Relaxed structures from a DFT study of interstitial C in LaAlO3 (R-3c)

They can include metastable forms and reference structures, such as a clean host or a free molecule. Learned potentials proposed many of the starting structures, and made any amorphous part.

A periodic cell (Al16CLa16O48, charge +3, atomic moments summing to 0.8 μB), relaxed in r2SCAN with forces of up to 0.36 eV/Å left:
81
Lattice="-5.3688 3.0997 8.7405 -5.3688 -3.0997 -8.7405 0 -6.1993 8.7405" pbc="T T T"
La -5.355 -3.081 -5.428
O -5.238 -4.611 -3.401
O -4.137 -2.174 -3.29
O -6.826 -2.428 -3.157
Al -5.33 -3.142 -2.192
La -5.181 -6.349 -1.155
O -3.84 -3.857 -1.23
La -7.98 -1.377 -1.207
O -6.445 -4.194 -1.102
La -2.709 -1.56 -1.12
O -5.433 -1.671 -0.975
Al -7.615 -5.009 -0.116
Al -5.361 -0.009 0.002
O -8 -3.032 0.752
O -5.335 -7.739 1.022
O -4.108 -5.356 1.028
La -5.274 -3.116 1.094
O -2.769 -3.055 1.055
O -1.446 -0.727 1.104
O -6.814 -0.614 1.087
O -9.48 -0.792 1.195
O -4.146 -0.766 1.212
O -6.788 -5.514 1.296
Al -5.343 -6.246 2.197
Al -8.087 -1.488 2.21
Al -2.78 -1.523 2.228
O -6.662 -2.363 3.118
O -3.908 -6.978 3.17
O -9.328 -2.516 3.193
O -6.582 -7.143 3.346
La -8.035 -4.664 3.339
La -2.742 -4.677 3.324
O -3.995 -2.421 3.309
O -1.364 -2.284 3.302
La -5.392 -0.058 3.313
O -2.775 -0.029 3.339
O -5.358 -4.726 3.352
O -8.116 -0.089 3.402
Al -10.711 -3.127 4.374
Al -5.36 -3.119 4.369
Al -8.062 1.521 4.384
Al -2.683 1.537 4.361
O -7.986 -6.169 5.389
La -5.329 -6.214 5.443
O -2.625 -6.163 5.368
O -6.759 -3.77 5.431
La -2.618 -1.59 5.385
O -5.297 -1.503 5.445
O -4.152 0.919 5.413
O -9.415 -3.922 5.502
O -4.079 -3.911 5.545
O -1.367 -3.785 5.481
La -8.053 -1.559 5.462
O -6.844 0.721 5.585
Al -8.002 -4.653 6.526
Al -5.422 0.047 6.542
Al -2.661 -4.705 6.553
O -6.597 -5.423 7.537
O -3.94 -5.619 7.645
O -1.24 -5.467 7.559
La -5.397 -3.149 7.6
O -3.738 -0.636 7.584
O -9.294 -5.509 7.653
O -2.749 -3.282 7.735
O -8.019 -3.17 7.7
O -6.528 -0.91 7.74
O -5.383 1.487 7.719
Al -8.033 -1.581 8.731
Al -5.354 3.058 8.745
C -3.714 -0.528 8.939
O -3.962 -1.759 9.539
O -5.263 -4.49 9.706
La -8.072 -4.66 9.842
La -2.663 -4.787 9.867
O -6.799 -2.346 9.971
La -5.742 0.132 10.012
Al -5.477 -3.164 11.013
O -3.894 -3.762 11.831
O -6.619 -4.084 12.064
O -5.427 -1.618 12.059
La -5.387 -3.116 14.216

A periodic cell (Al16CLa16O48, charge +3, atomic moments summing to 0.8 μB), relaxed in r2SCAN with forces of up to 0.18 eV/Å left:
81
Lattice="-5.3688 3.0997 8.7405 -5.3688 -3.0997 -8.7405 0 -6.1993 8.7405" pbc="T T T"
La -5.412 -3.078 -5.461
O -5.476 -4.612 -3.334
O -4.055 -2.302 -3.315
O -6.738 -2.237 -3.176
Al -5.356 -3.09 -2.191
O -3.986 -4.027 -1.223
La -8.007 -1.621 -1.095
La -2.685 -1.52 -1.078
La -5.752 -5.959 -1.006
O -6.753 -3.812 -1.041
O -5.226 -1.646 -0.992
Al -5.346 -0.006 -0.019
Al -2.733 -4.578 0.072
Al -0.078 0.019 0.068
O -5.428 -7.676 1.015
O -2.776 -2.988 0.984
O -6.839 -0.693 0.977
O -1.486 -0.665 1.033
O -4.103 -5.346 1.059
O -8.194 -3.023 1.058
La -5.36 -3.038 1.124
O -6.818 -5.341 1.164
O -9.532 -0.726 1.276
O -4.147 -0.699 1.26
Al -5.37 -6.195 2.162
Al -8.072 -1.544 2.2
Al -2.711 -1.526 2.177
O -6.613 -2.333 3.105
O -1.275 -2.348 3.087
O -3.959 -7.016 3.208
La -8.047 -4.645 3.163
O -6.643 -7.038 3.279
O -5.326 -4.708 3.335
La -2.716 -4.631 3.283
O -3.931 -2.404 3.323
La -5.347 -0.005 3.289
O -2.63 -0.059 3.374
O -7.974 -0.047 3.357
O -9.289 -2.435 3.478
Al -5.356 -3.087 4.334
Al -0.13 -3.026 4.308
Al -8.019 1.536 4.396
O -8.133 -6.145 5.289
O -6.79 -3.701 5.332
La -5.207 -6.294 5.365
O -2.699 -6.156 5.396
O -1.44 -3.756 5.419
O -5.393 -1.478 5.373
La -2.764 -1.509 5.43
O -4.078 0.854 5.439
La -8.046 -1.472 5.453
O -4.123 -3.869 5.574
O -6.768 0.816 5.597
O -9.384 -3.967 6.089
Al -7.619 -4.845 6.293
Al -2.684 -4.649 6.548
Al -5.377 0.009 6.559
O -6.474 -5.558 7.375
C -9.137 -4.141 7.438
O -1.194 -5.387 7.502
O -4.022 -0.789 7.563
O -3.872 -5.511 7.728
La -5.286 -3.089 7.662
O -2.76 -3.1 7.726
O -6.691 -0.927 7.675
O -5.303 1.547 7.736
O -9.168 -5.44 7.811
O -8.015 -3.442 7.803
Al -2.798 -1.477 8.778
O -5.473 -4.563 9.701
O -4.153 -2.213 9.823
La -5.41 0.035 9.802
La -2.724 -4.659 9.86
La -8.01 -4.681 10.046
O -6.818 -2.247 9.985
Al -5.381 -3.085 10.938
O -3.972 -3.944 11.865
O -6.634 -3.94 12.073
O -5.266 -1.596 12.218
Al -2.677 -4.644 13.085
La -5.413 -3.145 14.185

A periodic cell (Al16CLa16O48, charge +4), relaxed in HSE06 with forces of up to 0.17 eV/Å left:
81
Lattice="-5.3688 3.0997 8.7405 -5.3688 -3.0997 -8.7405 0 -6.1993 8.7405" pbc="T T T"
La -5.518 -3.104 -5.458
O -6.719 -2.407 -3.354
O -4.006 -2.288 -3.288
O -5.304 -4.695 -3.216
Al -5.386 -3.08 -2.192
La -8.027 -1.555 -1.16
O -5.476 -1.505 -1.157
La -5.459 -6.241 -1.053
O -6.735 -3.874 -1.113
O -4.049 -3.809 -1.014
La -2.72 -1.527 -1.041
Al -8.04 -4.65 0.019
Al -2.695 -4.643 0.052
O -9.423 -1.004 0.839
O -6.679 -5.592 0.957
La -5.335 -3.128 1.042
O -4.001 -0.847 1.016
O -6.75 -0.778 1.117
O -1.304 -0.825 1.079
O -5.187 -7.845 1.226
O -4.011 -5.388 1.167
O -2.589 -3.147 1.155
O -7.817 -3.234 1.27
Al -8.196 -1.646 1.942
Al -5.382 -6.161 2.199
Al -2.651 -1.578 2.156
O -8.285 0.123 3.112
La -4.963 0.121 3.087
O -5.641 -4.399 3.161
O -9.423 -2.294 3.2
O -2.655 0.075 3.168
O -6.733 -6.922 3.267
La -8.093 -4.716 3.273
La -2.661 -4.597 3.256
O -4.111 -2.262 3.253
O -1.393 -2.248 3.369
O -4.108 -6.689 3.45
O -6.961 -1.556 3.547
C -7.379 -0.393 3.838
Al -0.017 -3.101 4.348
Al -8.026 -7.715 4.382
Al -2.835 -7.489 4.381
Al -5.252 -3.134 4.488
O -6.937 0.279 4.821
O -3.972 -4.095 5.325
O -9.381 -3.958 5.382
O -4.07 0.747 5.419
O -7.96 -6.245 5.525
La -5.424 -6.185 5.51
O -1.318 -3.881 5.496
O -6.728 -3.794 5.474
La -2.627 -1.575 5.497
O -2.443 -6.317 5.641
O -5.137 -1.675 5.635
La -8.287 -1.787 5.804
Al -8.066 -4.699 6.56
Al -2.673 -4.67 6.561
Al -5.256 -0.104 6.624
O -5.635 1.578 7.364
O -6.765 -0.787 7.549
O -9.435 -5.47 7.595
O -4.05 -5.431 7.617
O -2.825 -3.034 7.552
O -6.729 -5.328 7.711
O -8.212 -3.131 7.687
La -5.331 -3.133 7.692
O -1.361 -5.272 7.8
O -4.012 -0.596 7.841
Al -5.39 -6.204 8.723
Al -5.382 3.072 8.708
La -8.046 -4.575 9.725
O -6.685 -2.4 9.724
La -2.636 -4.594 9.769
La -5.421 -0.041 9.835
O -5.27 -4.681 9.875
O -4 -2.328 9.864
Al -5.391 -3.086 10.922
O -5.478 -1.504 11.949
O -6.804 -3.872 11.987
O -4.048 -3.795 12.097
La -5.332 -3.039 14.208

A periodic cell (Al16CLa16O48, charge +3, net moment 1 μB), relaxed in HSE06 with forces of up to 0.19 eV/Å left:
81
Lattice="-5.3688 3.0997 8.7405 -5.3688 -3.0997 -8.7405 0 -6.1993 8.7405" pbc="T T T"
La -5.493 -3.106 -5.451
O -6.727 -2.417 -3.345
O -4.048 -2.267 -3.271
O -5.307 -4.696 -3.214
Al -5.392 -3.079 -2.184
La -5.428 -6.229 -1.066
O -6.734 -3.883 -1.106
La -8.035 -1.548 -1.142
O -5.496 -1.502 -1.147
O -4.05 -3.787 -1.012
La -2.722 -1.534 -1.05
Al -8.049 -4.644 0.018
Al -2.698 -4.649 0.033
O -9.425 -1.001 0.858
O -6.692 -5.599 0.955
La -5.342 -3.11 1.049
O -4.002 -0.856 1.012
O -6.754 -0.762 1.114
O -1.309 -0.824 1.069
O -5.201 -7.841 1.22
O -4.025 -5.384 1.155
O -2.585 -3.153 1.154
O -7.82 -3.216 1.269
Al -8.186 -1.624 2
Al -5.383 -6.164 2.196
Al -2.648 -1.577 2.16
O -8.326 0.098 3.144
La -4.988 0.116 3.098
O -5.64 -4.403 3.154
O -9.454 -2.323 3.194
O -2.627 0.077 3.167
O -6.725 -6.918 3.274
La -8.095 -4.702 3.28
La -2.668 -4.608 3.258
O -4.085 -2.274 3.255
O -4.094 -6.698 3.441
O -1.389 -2.246 3.37
O -6.951 -1.649 3.572
C -7.221 -0.342 3.761
Al -0.022 -3.108 4.349
Al -8.021 -7.719 4.382
Al -2.822 -7.554 4.379
Al -5.275 -3.111 4.47
O -6.935 0.278 4.923
O -3.988 -4.098 5.318
O -9.388 -3.968 5.374
O -4.055 0.754 5.426
O -7.955 -6.243 5.532
La -5.419 -6.191 5.501
O -1.327 -3.879 5.498
O -6.726 -3.797 5.476
La -2.638 -1.573 5.489
O -2.449 -6.324 5.625
O -5.119 -1.675 5.636
La -8.263 -1.729 5.724
Al -8.067 -4.68 6.56
Al -2.681 -4.672 6.556
Al -5.28 -0.095 6.597
O -5.635 1.585 7.367
O -9.434 -5.47 7.597
O -4.047 -5.443 7.614
O -2.833 -3.034 7.552
O -6.756 -0.797 7.559
O -6.727 -5.312 7.716
O -8.221 -3.113 7.662
La -5.343 -3.122 7.682
O -1.361 -5.26 7.797
O -4.016 -0.581 7.83
Al -5.392 -6.201 8.726
Al -5.383 3.076 8.709
O -6.697 -2.416 9.723
La -8.045 -4.602 9.759
La -2.644 -4.606 9.779
La -5.417 -0.041 9.831
O -5.25 -4.672 9.864
O -4.007 -2.315 9.865
Al -5.393 -3.088 10.92
O -5.498 -1.514 11.95
O -6.793 -3.883 11.983
O -4.037 -3.784 12.095
La -5.339 -3.052 14.196

A periodic cell (Al16CLa16O48, charge +2), relaxed in HSE06 with forces of up to 0.17 eV/Å left:
81
Lattice="-5.3688 3.0997 8.7405 -5.3688 -3.0997 -8.7405 0 -6.1993 8.7405" pbc="T T T"
La -5.446 -3.094 -5.464
O -6.605 -2.324 -3.397
O -5.294 -4.698 -3.2
O -3.934 -2.414 -3.106
Al -5.374 -3.099 -2.153
O -6.823 -3.824 -1.172
La -5.386 -6.198 -1.098
La -8.018 -1.573 -1.089
O -5.454 -1.505 -1.124
La -2.697 -1.551 -0.998
O -4.139 -3.854 -0.904
Al -8.039 -4.666 0.017
Al -5.371 -0.007 0.041
O -6.59 -5.511 0.901
O -9.298 -0.885 0.898
O -3.913 -0.853 1.019
O -2.514 -3.169 1.117
La -5.383 -3.135 1.08
O -1.211 -0.882 1.118
O -6.647 -0.847 1.123
O -5.237 -7.836 1.237
O -3.899 -5.491 1.237
O -7.921 -3.198 1.203
Al -8.014 -1.585 2.133
Al -5.4 -6.187 2.213
Al -2.578 -1.619 2.153
O -8.225 0.306 3.137
O -6.893 -6.88 3.174
O -5.565 -4.546 3.172
O -3.993 -2.44 3.198
O -9.446 -2.222 3.216
O -2.59 0.018 3.196
La -8.054 -4.661 3.273
La -2.735 -4.598 3.279
La -4.987 -0.233 3.264
O -1.368 -2.31 3.39
O -6.778 -2.167 3.443
C -6.947 0.914 3.353
O -4.303 -6.806 3.6
Al -8.048 -7.738 4.382
Al -5.383 -3.121 4.382
Al -3.032 -7.555 4.566
O -6.752 0.793 4.795
O -3.989 -3.989 5.343
O -9.333 -3.924 5.311
O -8.016 -6.239 5.533
O -6.67 -3.884 5.534
O -1.278 -3.911 5.541
La -8.071 -1.591 5.463
O -5.203 -1.606 5.533
La -2.603 -1.601 5.498
O -3.91 0.662 5.532
O -2.551 -6.246 5.632
La -5.502 -6.128 5.575
Al -8.092 -4.634 6.533
Al -2.694 -4.657 6.586
Al -5.253 -0.073 6.612
O -6.832 -0.691 7.42
O -5.523 1.6 7.425
O -9.493 -5.368 7.58
O -4.105 -5.4 7.617
O -8.175 -3.054 7.579
La -5.343 -3.134 7.65
O -2.809 -3.041 7.568
O -6.794 -5.377 7.736
O -1.415 -5.333 7.837
O -4.116 -0.724 7.868
Al -8.045 -1.556 8.73
Al -5.366 3.085 8.731
O -6.58 -2.376 9.636
La -8.083 -4.638 9.656
La -2.668 -4.627 9.82
O -5.264 -4.681 9.863
O -3.89 -2.389 9.944
La -5.336 -0.025 9.881
Al -5.327 -3.127 10.874
O -7.053 -3.885 11.875
O -5.502 -1.566 11.955
O -4.195 -3.898 12.181
Al -5.366 -0.009 13.113
La -5.347 -3.077 14.204

A periodic cell (Al16CLa16O48, charge +1, net moment 1 μB), relaxed in HSE06 with forces of up to 0.12 eV/Å left:
81
Lattice="-5.3688 3.0997 8.7405 -5.3688 -3.0997 -8.7405 0 -6.1993 8.7405" pbc="T T T"
La -5.363 -3.118 -5.495
Al -8.043 -1.56 -4.369
O -6.607 -2.436 -3.392
O -3.817 -2.245 -3.307
O -5.151 -4.669 -3.232
Al -5.377 -3.156 -2.128
O -6.746 -3.949 -1.173
O -5.48 -1.532 -1.158
La -5.366 -6.195 -1.08
La -8.032 -1.569 -1.09
O -4.125 -3.813 -0.907
La -2.696 -1.365 -0.806
Al -8.041 -4.649 -0.008
Al -10.716 -0.011 -0.011
O -9.405 -0.971 0.94
O -6.685 -5.556 0.974
O -5.153 -7.782 1.111
O -7.853 -3.152 1.147
La -5.363 -3.124 1.11
O -2.495 -3.088 1.132
O -4.072 -0.851 1.116
O -6.712 -0.723 1.106
O -3.986 -5.356 1.175
O -1.327 -0.673 1.2
Al -5.357 -6.195 2.168
Al -8.055 -1.543 2.155
Al -2.672 -1.545 2.254
O -8.264 0.101 3.099
O -6.728 -7.054 3.18
La -8.05 -4.689 3.235
O -5.561 -4.613 3.222
La -2.674 -4.606 3.245
O -9.384 -2.394 3.224
O -4.012 -2.418 3.229
La -5.349 -0.034 3.221
O -2.853 0.01 3.294
O -4.076 -6.8 3.371
O -6.694 -2.183 3.36
O -1.34 -2.2 3.397
Al -5.335 -3.106 4.361
O -6.872 0.641 5.246
O -9.364 -4.043 5.344
O -2.469 -6.182 5.416
O -3.996 -3.987 5.358
La -8.036 -1.868 5.405
O -7.854 -6.262 5.498
La -5.363 -6.16 5.47
O -6.65 -3.881 5.525
O -5.192 -1.56 5.488
La -2.673 -1.562 5.476
O -4.071 0.857 5.516
O -1.297 -3.775 5.557
C -7.996 0.404 6.027
Al -2.667 -4.644 6.536
Al -8.048 -4.721 6.556
Al -5.324 -0.054 6.625
O -9.407 -5.541 7.558
O -4.039 -5.494 7.578
O -8.231 -3.123 7.602
O -2.86 -3.081 7.617
O -5.599 1.551 7.574
O -6.721 -5.332 7.733
La -5.353 -3.111 7.669
O -6.577 -0.971 7.668
O -3.978 -0.63 7.748
O -1.36 -5.314 7.762
Al -5.388 -6.195 8.736
Al -8.041 -1.539 8.719
O -5.19 -4.662 9.839
La -8.038 -4.636 9.765
O -6.716 -2.457 9.754
La -5.358 -0.032 9.822
La -2.679 -4.601 9.855
O -4.008 -2.251 9.889
Al -5.367 -3.095 10.911
O -6.681 -3.947 11.904
O -5.545 -1.518 11.977
O -4.023 -3.75 12.099
Al -8.054 -4.509 12.884
Al -5.369 -0.003 13.108
La -5.361 -3.091 14.202

A periodic cell (Al16CLa16O48, net moment 2 μB), relaxed in HSE06 with forces of up to 0.17 eV/Å left:
81
Lattice="-5.3688 3.0997 8.7405 -5.3688 -3.0997 -8.7405 0 -6.1993 8.7405" pbc="T T T"
La -5.416 -3.077 -5.462
O -4.325 -2.051 -3.391
O -5.264 -4.6 -3.304
O -6.885 -2.439 -3.179
Al -5.394 -3.05 -2.18
O -3.894 -3.694 -1.184
La -5.4 -6.206 -1.072
La -8.058 -1.508 -1.067
O -6.571 -4.032 -1.027
O -5.528 -1.543 -1.039
La -2.748 -1.481 -0.979
Al -8.037 -4.636 0.044
Al -2.688 -4.624 -0.009
Al -0.016 -0.012 -0.001
O -4.186 -5.213 1.028
O -5.26 -7.722 1.06
O -6.85 -5.575 1.132
La -5.391 -3.08 1.118
O -2.552 -3.058 1.066
O -9.496 -0.905 1.121
O -4.12 -0.862 1.125
O -6.809 -0.594 1.121
O -1.446 -0.61 1.096
O -7.853 -3.085 1.172
Al -5.413 -6.157 2.168
Al -8.06 -1.51 2.238
Al -2.682 -1.54 2.203
La -5.293 0.026 3.146
O -3.975 -6.742 3.154
O -6.635 -7.101 3.315
La -8.078 -4.646 3.293
O -5.583 -4.603 3.26
La -2.709 -4.595 3.283
O -9.316 -2.469 3.312
O -3.949 -2.44 3.28
O -1.264 -2.208 3.25
O -2.812 0.004 3.3
O -8.314 0.058 3.288
O -6.609 -2.099 3.353
Al -2.882 -7.602 4.279
Al -5.356 -3.07 4.415
Al -0.028 -3.097 4.374
Al -2.715 1.561 4.408
O -6.403 -0.074 5.241
O -2.619 -6.062 5.347
O -4.143 -4.078 5.437
O -7.95 -6.155 5.452
La -5.435 -6.139 5.465
O -9.505 -3.958 5.505
O -6.821 -3.714 5.48
O -1.431 -3.701 5.478
La -8.19 -1.65 5.487
La -2.622 -1.546 5.487
O -4.127 0.937 5.499
O -4.92 -1.744 5.694
C -7.086 0.923 5.65
Al -2.723 -4.637 6.533
Al -8.087 -4.642 6.571
Al -5.193 -0.117 6.669
O -6.664 -5.298 7.644
O -1.288 -5.334 7.603
O -9.34 -5.56 7.66
O -3.974 -5.535 7.666
O -8.235 -3.099 7.673
La -5.362 -3.125 7.663
O -2.841 -3.102 7.666
O -6.548 -0.958 7.705
O -3.833 -0.576 7.746
O -5.499 1.495 7.699
Al -5.398 -6.175 8.737
La -8.087 -4.629 9.836
O -5.236 -4.624 9.827
La -2.693 -4.623 9.84
O -4.142 -2.157 9.85
La -5.376 0.016 9.846
O -6.858 -2.45 9.893
Al -5.405 -3.084 10.944
O -6.654 -4.036 12.03
O -3.957 -3.756 12.001
O -5.538 -1.564 12.064
La -5.428 -3.088 14.213

A periodic cell (Al16CLa16O48, charge -1, net moment 1 μB), relaxed in HSE06 with forces of up to 0.22 eV/Å left:
81
Lattice="-5.3688 3.0997 8.7405 -5.3688 -3.0997 -8.7405 0 -6.1993 8.7405" pbc="T T T"
Al -5.367 -3.095 -8.716
La -5.418 -3.085 -5.46
O -4.403 -2.053 -3.402
O -5.302 -4.574 -3.34
O -6.931 -2.417 -3.134
Al -5.424 -3.048 -2.177
O -3.919 -3.722 -1.196
La -5.379 -6.206 -1.085
La -8.089 -1.511 -1.059
O -6.581 -4.059 -1.036
O -5.542 -1.568 -1.006
La -2.68 -1.51 -1.047
Al -8.049 -4.634 0.035
Al -2.692 -4.614 -0.006
O -5.284 -7.678 1.026
O -2.557 -3.037 1.034
O -4.181 -5.199 1.053
La -5.39 -3.067 1.113
O -7.886 -3.039 1.108
O -4.118 -0.847 1.135
O -6.806 -0.565 1.131
O -1.442 -0.586 1.12
O -6.863 -5.538 1.165
O -9.484 -0.818 1.191
Al -5.413 -6.163 2.178
Al -8.06 -1.507 2.236
Al -2.687 -1.547 2.193
O -3.966 -6.797 3.147
La -5.304 0.033 3.142
O -1.265 -2.245 3.229
O -6.64 -7.128 3.311
La -8.082 -4.636 3.304
O -5.574 -4.645 3.302
La -2.701 -4.625 3.293
O -9.322 -2.49 3.291
O -3.949 -2.477 3.26
O -6.601 -2.163 3.29
O -8.307 0.005 3.335
O -2.809 -0.028 3.339
Al -2.882 -7.667 4.334
Al -5.355 -3.084 4.411
Al -0.024 -3.099 4.382
Al -2.722 1.563 4.41
O -6.358 -0.126 5.172
O -2.635 -6.065 5.339
O -7.967 -6.116 5.413
O -4.14 -4.087 5.448
La -5.447 -6.137 5.473
O -9.5 -3.899 5.538
O -6.82 -3.688 5.487
O -1.433 -3.698 5.493
La -8.177 -1.548 5.473
La -2.638 -1.548 5.491
O -4.135 0.977 5.512
C -7.002 0.966 5.649
O -4.909 -1.777 5.68
Al -2.724 -4.651 6.538
Al -8.085 -4.616 6.568
Al -5.249 -0.056 6.633
O -1.279 -5.375 7.589
O -6.653 -5.311 7.616
La -5.367 -3.096 7.642
O -3.964 -5.564 7.656
O -9.33 -5.547 7.663
O -8.212 -3.108 7.718
O -2.832 -3.138 7.703
O -6.579 -0.93 7.68
O -3.854 -0.619 7.692
O -5.374 1.477 7.844
Al -5.386 -6.178 8.728
O -5.237 -4.597 9.787
La -2.7 -4.627 9.834
La -5.369 0.029 9.849
La -8.079 -4.621 9.85
O -6.843 -2.404 9.901
O -4.141 -2.131 9.858
Al -5.398 -3.081 10.938
O -6.663 -4.044 11.986
O -3.949 -3.787 11.966
O -5.521 -1.594 12.105
La -5.442 -3.115 14.226

A periodic cell (Al16CLa16O48, charge -2), relaxed in HSE06 with forces of up to 0.18 eV/Å left:
81
Lattice="-5.3688 3.0997 8.7405 -5.3688 -3.0997 -8.7405 0 -6.1993 8.7405" pbc="T T T"
La -5.399 -3.082 -5.448
O -4.394 -2.053 -3.385
O -5.312 -4.56 -3.34
O -6.934 -2.406 -3.135
Al -5.434 -3.047 -2.173
O -3.945 -3.742 -1.161
La -5.373 -6.206 -1.1
La -2.652 -1.56 -1.08
La -8.114 -1.513 -1.067
O -6.598 -4.064 -1.043
O -5.558 -1.581 -0.998
Al -5.367 -9.287 0.026
Al -8.062 -4.627 0.034
Al -2.693 -4.628 0.016
O -5.283 -7.666 1.018
O -2.552 -3.044 1.048
O -4.18 -5.197 1.075
La -5.394 -3.061 1.113
O -7.897 -3.028 1.092
O -4.105 -0.84 1.126
O -6.795 -0.563 1.133
O -1.419 -0.58 1.144
O -6.866 -5.526 1.173
O -9.469 -0.799 1.188
Al -5.409 -6.164 2.185
Al -8.057 -1.504 2.24
Al -2.68 -1.542 2.191
La -5.293 0.045 3.119
O -3.957 -6.812 3.159
O -1.272 -2.246 3.239
O -6.632 -7.135 3.305
O -5.566 -4.656 3.315
La -8.081 -4.609 3.323
La -2.705 -4.616 3.292
O -9.337 -2.481 3.274
O -3.958 -2.465 3.257
O -6.606 -2.203 3.262
O -8.307 0.014 3.324
O -2.803 -0.024 3.341
Al -2.806 -7.665 4.36
Al -5.361 -3.08 4.416
Al -0.019 -3.091 4.391
O -6.334 -0.195 5.048
O -2.63 -6.026 5.308
O -7.958 -6.111 5.401
O -4.132 -4.077 5.44
La -5.431 -6.138 5.471
O -9.5 -3.896 5.535
O -6.811 -3.69 5.497
O -1.43 -3.677 5.513
La -8.15 -1.457 5.52
La -2.653 -1.535 5.497
O -4.136 0.978 5.511
O -4.899 -1.796 5.706
C -7.022 0.876 5.704
Al -2.725 -4.646 6.536
Al -8.091 -4.612 6.562
Al -5.332 -0.034 6.606
O -3.98 -5.568 7.623
O -1.288 -5.373 7.593
O -6.662 -5.322 7.617
La -5.37 -3.103 7.638
O -9.337 -5.546 7.655
O -8.22 -3.12 7.739
O -2.841 -3.142 7.717
O -6.565 -0.975 7.723
O -3.875 -0.609 7.686
O -5.37 1.488 7.863
Al -5.38 -6.184 8.714
O -5.222 -4.588 9.765
La -2.69 -4.635 9.824
La -5.365 0.036 9.848
La -8.079 -4.628 9.862
O -6.851 -2.41 9.915
O -4.147 -2.116 9.862
Al -5.395 -3.071 10.932
O -6.651 -4.035 11.952
O -3.942 -3.783 11.955
O -5.524 -1.591 12.111
Al -2.721 -4.629 13.145
La -5.488 -3.167 14.208

A periodic cell (Al16CLa16O48, charge +4), relaxed in DD-RSH-CAM with forces of up to 0.11 eV/Å left:
81
Lattice="-5.3688 3.0997 8.7405 -5.3688 -3.0997 -8.7405 0 -6.1993 8.7405" pbc="T T T"
La -5.519 -3.102 -5.457
O -6.72 -2.409 -3.352
O -4.014 -2.279 -3.292
O -5.299 -4.693 -3.218
Al -5.381 -3.08 -2.192
La -8.017 -1.552 -1.161
O -5.465 -1.504 -1.159
La -5.452 -6.236 -1.054
O -6.732 -3.87 -1.11
O -4.04 -3.807 -1.016
La -2.715 -1.525 -1.034
Al -8.036 -4.654 0.022
Al -5.391 -0.007 -0.015
Al -2.693 -4.642 0.055
O -9.423 -1.009 0.829
O -6.675 -5.584 0.967
La -5.336 -3.134 1.036
O -4.006 -0.853 1.025
O -6.757 -0.791 1.1
O -1.302 -0.836 1.076
O -5.197 -7.844 1.223
O -4.008 -5.393 1.166
O -2.594 -3.15 1.16
O -7.832 -3.236 1.266
Al -8.205 -1.651 1.93
Al -5.38 -6.166 2.201
Al -2.647 -1.581 2.156
O -8.31 0.144 3.084
La -4.961 0.106 3.106
O -5.628 -4.393 3.167
O -9.437 -2.288 3.186
O -2.651 0.073 3.172
O -6.738 -6.915 3.272
La -8.09 -4.723 3.276
La -2.65 -4.596 3.256
O -4.105 -2.264 3.262
O -1.394 -2.249 3.372
O -4.113 -6.68 3.454
O -7 -1.523 3.523
C -7.416 -0.368 3.804
Al -0.012 -3.1 4.348
Al -8.024 -7.716 4.384
Al -2.844 -7.476 4.382
Al -5.238 -3.142 4.499
O -6.974 0.294 4.781
O -3.965 -4.087 5.339
O -9.37 -3.954 5.378
O -4.061 0.733 5.427
O -7.966 -6.248 5.529
La -5.43 -6.189 5.515
O -1.31 -3.887 5.498
O -6.718 -3.802 5.475
La -2.624 -1.583 5.504
O -2.458 -6.312 5.642
O -5.152 -1.671 5.628
La -8.265 -1.784 5.803
Al -8.064 -4.7 6.56
Al -2.669 -4.671 6.567
Al -5.242 -0.113 6.636
O -5.62 1.569 7.36
O -9.436 -5.462 7.595
O -4.048 -5.426 7.628
O -2.805 -3.039 7.561
O -6.759 -0.782 7.554
O -6.727 -5.33 7.709
O -8.2 -3.128 7.684
La -5.322 -3.134 7.697
O -1.356 -5.284 7.796
O -4.006 -0.613 7.839
Al -5.378 3.072 8.712
La -8.047 -4.571 9.717
O -6.682 -2.399 9.723
La -2.636 -4.601 9.773
La -5.425 -0.05 9.839
O -5.286 -4.69 9.887
O -3.994 -2.344 9.865
Al -5.392 -3.088 10.926
O -5.468 -1.502 11.947
O -6.818 -3.849 11.988
O -4.056 -3.803 12.105
La -5.332 -3.034 14.208
